Simulation summary

r2SCAN+rVV10 predicts that CaSnS2 in P4/mmm (+3% biaxial strain in the (001) plane) has an average volume per atom of 24.8 Å³/atom.
PBEsol gives Ag2Al2SeS3 in C2 (remark: without LO-TO splitting) a highest Γ-point phonon frequency of 431 cm^-1.
LDA gives CsSnFBr2 in P21/m a formation energy of -2.00 eV atom⁻¹.
PET-OMat-S (machine-learned potential) gives MgHgZnS3 in Pmm2 (remark: without LO-TO splitting) a highest Γ-point phonon frequency of 371 cm^-1.
MS1 gives Cs3Sc2AlSb3H3 in R3 (remark: doubtful) a conduction-band effective mass of 1.27 m₀.
PET-OMat-S (machine-learned potential) predicts that MgZnCd5Te7 in Cm has a compression modulus of 36 GPa.
r2SCAN predicts that Mg3Y2Sc in P4/mmm has an a of 3.743 Å, a lattice parameter c of 11.25 Å, a crystal density of 3.116 g/cm^3 and an average nearest-neighbour interatomic distance of 3.215 Å.
HSE06 gives Na2TlInBr4 in P2/m (+3% uniaxial strain along [100]) an a of 7.921 Å, a lattice constant b of 4.406 Å, a lattice parameter c of 7.914 Å, a crystal density of 4.353 g/cm^3, an average nearest-neighbour interatomic distance of 3.116 Å and a shortest Br nearest-neighbour distance of 3.037 Å.
HSE06 predicts that NaClF2 in R-3m has a calculated minimum vertical band gap of 4.285 eV.
PBEsol gives W3VC4 in Cmm2 a θ_D from elastic constants of 647.8 K.
HSE06 predicts that Ga2AlB2Sb5 in Cm has a calculated minimum vertical band gap of 0.684 eV and a directional harmonic mean hole mass ⟨1/m_h*⟩⁻¹ of 0.162 m₀.
AK13 predicts that CsRbK4Te2H2 in I4/mmm (-1.5% uniaxial strain along [110]) has a calculated minimum vertical band gap of 4.861 eV.
HSE06 predicts that Ba2SnO4 in P21/m has a crystal density of 5.297 g/cm^3, an average nearest-neighbour interatomic distance of 2.133 Å, an a of 6.339 Å, a lattice constant b of 6.533 Å, a lattice parameter c of 7.383 Å and a β (conventional cell) of 110.3 deg. When Ba2SnO4 (I4/mmm) is measured, the density is 6.4 g/cm³ (nanostructure, experimental, nanocrystalline powder, hydrostatic in toluene).
HSE12s predicts that rhombohedral MoB2 has an average volume per atom of 8.9 Å³/atom. Measurements on MoB2 (P6/mmm) find a volume of 8.14 Å³/atom (diffraction).
r2SCAN+D3(BJ)-ATM predicts that Sc4O4IBr3 in Cm (remark: doubtful) has a directional harmonic mean hole mass ⟨1/m_h*⟩⁻¹ of 0.752 m₀.
DD-RSH-CAM predicts that NaLi3Sr2S4 in Cm has a calculated E_gap of 5.36 eV.
RPA@r2SCAN gives CdCN2 in R-3m a formation energy of 0.11 eV atom⁻¹.
SevenNet-0 (machine-learned potential) predicts that Li3AgBr4 in I-42m has a formation energy of -1.36 eV atom⁻¹.
PBEsol predicts that CdSn4Te5 in I4 has an a of 9.842 Å, a lattice parameter c of 6.236 Å, a crystal density of 6.737 g/cm^3 and an average nearest-neighbour interatomic distance of 3.067 Å.
PBEsol gives Fe3CoPd2 in P4/mmm an elastic stiffness coefficient c13 of 172.5 GPa, an elastic stiffness coefficient c33 of 277.7 GPa, an elastic stiffness coefficient c44 of 113.1 GPa, a largest local spin magnetic moment μ_spin of 2.972 μB, an isotropic Poisson ratio (VRH) of 0.316 and a v_L (polycrystal) of 5.649 km s⁻¹.
PBEsol predicts that RhCu3 in P-6m2 has an elastic stiffness coefficient c13 of 117.8 GPa, an elastic stiffness coefficient c33 of 323.0 GPa, an elastic stiffness coefficient c44 of 54.00 GPa, an isotropically averaged Drude plasma energy of 7.035 eV, a Drude ħω_p (ab-plane component) of 7.504 eV and a c-axis Drude plasma frequency of 5.989 eV.
HSE06 gives Co2MnAl in P4/mmm (remark: doubtful; without LO-TO splitting) a highest Γ-point phonon frequency of 319 cm^-1.
r2SCAN gives Cd3Hg2Se5 in I-4m2 (+2% uniaxial strain along [100]) a lattice parameter c of 30.20 Å, a crystal density of 6.430 g/cm^3, an average nearest-neighbour interatomic distance of 2.665 Å, a shortest Hg nearest-neighbour distance of 2.678 Å, a maximum first-shell bond length around mercury of 2.684 Å and an average transverse strain of -0.744 %.
rVV10 gives Cu2ZrCl6 in R-3 an elastic stiffness coefficient c33 of 33.09 GPa, an elastic stiffness coefficient c44 of 5.21 GPa and an isotropic Poisson ratio (VRH) of 0.325.